Computed values

B₂O₁₃Rb₂S₃ (space group C2, #5); DFT-r2SCAN; density: 2.98 g/cm³; cohesive energy: 4.85 eV/atom
LuO₆ScTm₂ (space group R3, #146); DFT-r2SCAN; volume: 13.2 Å³/atom
B₂EuF₆O (space group P1, #1); DFT-r2SCAN; formation energy: -3.32 eV/atom
O₈P₃Rb (space group P3̄, #147); DFT-r2SCAN; net magnetic moment: 0.00 μB/atom
ZrWZn (space group Imma); DFT-PBE; shear modulus: 69 GPa; Young's modulus: 180 GPa
S₄SnYb₂ (space group Cmmm, #65); DFT-r2SCAN; volume: 24.4 Å³/atom
MnF2·2H2O (space group C2/m); r2SCAN+rVV10; density: 2.72 g/cm³; energy above competing phases: 3 meV/atom; cohesive energy: 3.93 eV/atom
zirconium sulfate (Zr(SO₄)₂) (space group P3̄m1, #164); r2SCAN+D4; density: 3.27 g/cm³; energy above competing phases: 16 meV/atom; vs experiment: Zr(SO4)2 (α, Pnma): density 3.71 g/cm³ (single crystal, direct density measurement)
CoFeLiO₄ (space group Cm, #8); DFT-r2SCAN (remark: the magnetic order is undecided); largest atomic moment: 3.60 μB; magnetisation: 0.00 T; lead of parallel spins over the best other order: -54 meV per magnetic atom
RbKMgF4 (space group P-6); PBE0; calculated band gap: 8.83 eV
Al₅Mn₄Si₃ (space group P4mm, #99), double counting: fixed, kelvin: 600; PBEsol+DMFT at 600 K with a fixed double counting, paramagnetic; paramagnet's gap by DMFT: 0.0 eV; mass enhancement by DMFT: 1.5; electronic heat capacity coefficient γ by DMFT, per formula unit: 32.4 mJ/(mol K²); paramagnet's largest lasting local moment along one axis by DMFT: 0.5 μB; largest instantaneous local moment along one axis by DMFT: 1.85 μB
AgRb₂Se₄Ta (space group Fddd, #70); DFT-HSE06; calculated least direct gap: 2.96 eV
F₁₁Fe₂Tl₇ (space group C2/m, #12); r2SCAN+U; volume: 18.2 Å³/atom
ZrCo4Ge2 (space group P42/mnm); DFT-r2SCAN; density: 8.36 g/cm³; energy above competing phases: 46 meV/atom; cohesive energy: 4.91 eV/atom; states at Fermi level: 0.56 per eV per atom
VCoGe (space group F-43m); DFT-r2SCAN; calculated band gap: 0.93 eV
Ca4Fe2Ti2O11 (space group Cc); r2SCAN+U; largest atomic moment: 3.87 μB; magnetisation: 0.00 T; lead of parallel spins over the best other order: -195 meV per magnetic atom
hafnium oxide (HfO₂) (space group P4/nmm, #129); optB86b-vdW; density: 11.37 g/cm³; energy above competing phases: 202 meV/atom; vs experiment: HfO2 (tetragonal, P42/nmc): density 10 g/cm³
Co₂TiZn (space group Fm3̄m, #225), double counting: fixed, kelvin: 600; PBEsol+DMFT at 600 K with a fixed double counting; magnetic ions' share of the states at the poorer edge of the gap by DMFT, taken as 0 if there is no gap or a wide band sets it: 0.0 %
SrGdMoO4 (space group Cmc21); r2SCAN+U; net magnetic moment: 0.00 μB/atom
NiZr4S8 (space group C2/m), j: 0.2, double counting: fixed, kelvin: 600; PBEsol+DMFT at 600 K with J = 0.2 eV and a fixed double counting, paramagnetic; paramagnet's gap by DMFT: 0.0 eV; mass enhancement by DMFT: 2.2; electronic heat capacity coefficient γ by DMFT, per formula unit: 15.3 mJ/(mol K²); paramagnet's largest lasting local moment along one axis by DMFT: 0.5 μB; largest instantaneous local moment along one axis by DMFT: 1.02 μB
Au₂HgS₂ (space group P2₁, #4), start: r²SCAN; GW (G₀W₀@r2SCAN); calculated band gap: 1.99 eV
cobalt(III) phosphate (CoPO₄) (space group C222₁, #20); r2SCAN+U; net magnetic moment: 0.00 μB/atom
CsH₆RbV₂ (space group P6̄m2, #187); DFT-HSE06; net magnetic moment: 0.00 μB/atom
Bi₂HfO₇Te (space group P1, #1); DFT-HSE06; calculated least direct gap: 3.76 eV
Li2ZnS2 (space group P-4m2); r2SCAN+rVV10; calculated least direct gap: 3.07 eV
B7O9F3 (space group C2); DFT-PBE; density: 0.86 g/cm³; cohesive energy: 6.43 eV/atom
CeHf₃N₅ (space group Cmcm, #63); DFT-PBE; density: 10.71 g/cm³; cohesive energy: 7.20 eV/atom; states at Fermi level: 0.50 per eV per atom
CeMn₂Si₂ (space group I4/mmm, #139); DFT-PBE; density: 6.30 g/cm³; energy above competing phases: -38 meV/atom; cohesive energy: 4.83 eV/atom; states at Fermi level: 0.35 per eV per atom
CaCu5-type Co₅Gd; DFT-PBE; formation energy: -0.10 eV/atom
Be₂Ge₂TiZn (space group P4mm, #99); r2SCAN+rVV10; formation energy: -0.03 eV/atom
sodium orthoborate (Na₃BO₃) (space group P1̄, #2); DFT-r2SCAN; volume: 11.7 Å³/atom; vs experiment: Na3BO3 (P21/c): volume 12.18 Å³/atom (diffraction)
V2CH (space group Pbcn); DFT-r2SCAN; formation energy: -0.51 eV/atom